r²SCAN predicts that the (0001) surface plane of Ti₄GeB₄N (R3m) has an E_surf of 2.5 J/m2.
HSE06 predicts that Sr4Au2BiSb (P4/mmm) has a theoretical energy band gap of 0.7 eV.
HSEsol gives vanadium monoxide (P6₃/mmc) a V/N of 9 Å^3/atom. In experiments on VO (Fm-3m), the volume is 8.57 Å³/atom (diffraction).
r²SCAN predicts that B1 cerium monosulfide has a theoretical energy band gap of 0.0 eV. In experiments on it, the band gap is 0 eV (cubic, metallic, no gap).